Simulation summary

Y4Al3Cr3F30 [R-3] by DFT (r2SCAN) → volume 13.7 Å3/atom
Ti2Ni3Sb3(010) [Imm2], slab: large by DFT (r2SCAN) → H adsorption energy (r2SCAN) -1.13 eV, N adsorption energy (r2SCAN) -1.37 eV, r2SCAN-calculated ΔΔE_ads(H − N) 0.25 eV
FeCo2Pt [P4/mmm] by DFT (r2SCAN) → total magnetic moment per atom 1.81 Bohr magnetons per atom
Cs2PbC14Bi6 [P6/m] by r2SCAN+rVV10 → calculated band gap Eg 0.00 eV
Ni3Ru2Al6 [P-3m1], (01-14) surface, no spin by DFT (r2SCAN) → specific surface energy 2.13 J/m2
RbKCuVSe4 [C2/c] by r2SCAN+rVV10 → ΔEf -1.05 eV per atom
Sc2Tc [I4/mmm] by DFT (r2SCAN) → crystallographic density Dx 5.17 g cm⁻³, signed distance to the hull of all other phases (positive above) 7 meV atom⁻¹, cohesive energy per atom 4.97 eV per atom, DOS at the Fermi level 1.00 per eV per atom
La3Mg3Ni2Ga(21-30) [P-62m], spin-restricted by DFT (PBEsol) → specific surface energy 1.05 J/m2
B2 ZrIr, face: (0 0 1), element: Ir by DFT (r2SCAN) → minimum surface energy among terminations of the (001) plane 1.86 J/m2, (001) work function for the energetically most favorable termination 4.35 eV, Ir fraction of the (001) surface in top view 50 %
TaW3C3 [Pm-3m] by DFT (r2SCAN) → ΔEf -0.07 eV per atom
Ni2ZnGe [Fm-3m] by derived from VASP (r2SCAN), and from the RPA on the lowest face (on RPBE's orbitals, with r2SCAN's relaxation) → Rice–Thomson ratio μb/γ (b = atomic spacing, γ = RPA surface energy) 7.5
Mg5BeAl8Si6C15 [Cmcm] by DFT-LDA → calculated band gap Eg 1.97 eV
SiO2 [I41/amd] by DFT (r2SCAN) → volume 8.5 Å3/atom; vs expt.: SiO2 (P3221): volume 12.57 Å³/atom (diffraction)
Cd2Mn3O8 [C2/m] by r2SCAN+U → crystallographic density Dx 5.86 g cm⁻³, signed distance to the hull of all other phases (positive above) -42 meV atom⁻¹
NaCu15Ga16Te32 [P-4] by HSEsol → crystallographic density Dx 5.93 g cm⁻³, signed distance to the hull of all other phases (positive above) 8 meV atom⁻¹
La3SnO [Pm-3m] by r2SCAN+rVV10 → total magnetic moment per atom 0.00 Bohr magnetons per atom
Li2PtSi3 [P63/mmc] by DFT (r2SCAN) → shear modulus G 67 GPa, elastic modulus 169 GPa
Rb2MgIn7 [P-4m2] by r2SCAN+rVV10 → volume 30.1 Å3/atom
Rh4Ga2Al3 [I4/mmm] by DFT (r2SCAN) → shear modulus G 73 GPa, elastic modulus 195 GPa
B23C18N23(110) [Cm] by DFT (r2SCAN) → specific surface energy 0.69 J/m2
ZnBe3Se4 [Pmn21] by r2SCAN+rVV10 → crystallographic density Dx 4.63 g cm⁻³, signed distance to the hull of all other phases (positive above) 16 meV atom⁻¹, cohesive energy per atom 3.92 eV per atom
PtSn(211) [Pm-3m] by r2SCAN+rVV10 → specific surface energy 0.10 J/m2
Er8Os5Cu3 [Pmm2] by DFT (r2SCAN) → crystallographic density Dx 11.75 g cm⁻³, signed distance to the hull of all other phases (positive above) 104 meV atom⁻¹, DOS at the Fermi level 0.70 per eV per atom
ZrSn2O4 [P21/c] by hybrid DFT (HSE06) → total magnetic moment per atom 0.00 Bohr magnetons per atom